Computed values

Within rev-vdW-DF2, a slab cut parallel to the (10-10) plane of NbN (niobium mononitride) (≈8-Å-thick layer) is found to have a work function Φ of 3.92 eV.
Within PBEsol, the (100) face of TiSi (titanium monosilicide) [Cmmm, orthorhombic] (d_slab = 7.2 Å) is found to have a work function Φ of 3.95 eV.
the (100) PdNiSi₂ surface [Pmn2₁, orthorhombic] (d_slab = 6.8 Å) was studied in PBEsol, where its work function Φ equals 4.72 eV.
In the lab, WTe2 (Pmn21) shows a work function of 4.9 eV ((001) face, laser ARPES). A 2D form of orthorhombic tungsten telluride (1-layer) was studied in PBE+D3(BJ), where its work function Φ equals 4.41 eV.
A sheet of Ge2MnTe4 [R3m] (2 layers) was studied in LDA (remark: doubtful), where its work function Φ equals 4.95 eV.
A (101) film of CoSn2 (about 8 Å thick) was studied in PBEsol, where its work function Φ equals 4.37 eV.
The (10-10) face of CsC₈ (cesium graphite) [P6/mmm, hexagonal] (d_slab = 17.2 Å) was studied in PBEsol, where its work function Φ equals 2.86 eV.
Within r2SCAN, the (010) Ti₂SiGe surface [C2/m, monoclinic] (d_slab = 3.7 Å) is found to have a work function Φ of 3.86 eV.